First-principles data

## Sc₂Ag₄Cu₂B (#139)
DFT (r2SCAN) results
volume: 16.0 Å^3/atom

## SrMoO₄ (#125)
DFT (r2SCAN) results
volume: 14.6 Å^3/atom
lab value: SrMoO4 (I41/a): volume = 14.71 Å³/atom (diffraction)

## Pt₂Cu₅Ni (#139), (100) in-plane biaxial strain of +1%
HSEsol results
volume: 12.3 Å^3/atom

## BaSrCa₂Sb₂O (#107), (001) in-plane biaxial strain of -2.4%
hybrid DFT (HSE06) results
volume: 28.4 Å^3/atom

## W₅Ag (#65), (001) in-plane biaxial strain of -2%
hybrid DFT (HSE06) results
volume: 15.7 Å^3/atom

## c-Zr₃N₄ (#220), (110) in-plane biaxial strain of +1%
GAM results
volume: 11.7 Å^3/atom
lab value: unstrained Zr3N4 (I-43d): volume = 10.94 Å³/atom (diffraction)

## SrPt3Ga2 (P6/mmm)
DFT-PBEsol results
volume: 18.1 Å^3/atom

## ZrMo₃N₂ (#38)
r2SCAN+D3(BJ) results
volume: 13.0 Å^3/atom